Calculated properties

Crystal, Space group, Case, Theory, Remark, Result, experiment
orthorhombic Ga3InN3Sb, No. 25, -, PBE, -, longest distance from Sb to its first shell of neighbours 3.263 Å, -
tetragonal FeLi2OF3, No. 76, -, PBE+U, -, largest spin moment on one atom 4.280 μB, -
Mg2Bi, P6/mmm, -, PBE, -, lattice constant a 5.123 Å; lattice constant c 3.461 Å; density 5.436 g/cm³; mean distance to the nearest neighbour 3.114 Å; shortest distance from Bi to another atom 3.427 Å, -
tetragonal Ti2CaBaO6, No. 123, -, r2SCAN, -, mean electron effective mass 0.62 electron masses, -
YGaAlN3, Cm, -1.5% uniaxial strain along [001], PET-MAD-S 1.6+D3(BJ) (machine-learned potential), -, volume 12.6 Å³ per atom, -
hexagonal ZrN, No. 194, starting model isostructural with NiAs, revPBE, -, density of states within about 0.4 eV of the Fermi level 0.368 states/eV per atom, -
ordered GeS0.5Se0.5, -, "2D sheet, biaxial strain ε_∥ = -1.2%", revTPSS, -, electron affinity 3.38 eV, -
tetragonal NbTiSr2O6, No. 123, +1.6% biaxial strain parallel to (110), PBEsol, -, strain normal to the (110) plane -0.820 %, -
stishovite (SiO2), No. 136, -, PBEsol, without LO-TO splitting, highest zone-center phonon frequency 926 cm⁻¹, "highest zone-centre phonon = 967 cm⁻¹ (rutile (stishovite), Raman scattering)"
Ti3SiC4, P-43m, -, PBE, -, volume 12.7 Å³ per atom, -
monoclinic WHfN, No. 8, -, PBE, -, density of states within about 0.2 eV of the Fermi level 0.326 states/eV per atom, -
orthorhombic Al3Pd5, No. 55, +1.5% biaxial strain parallel to (010), PBEsol, -, theoretical band gap 0.00 eV, -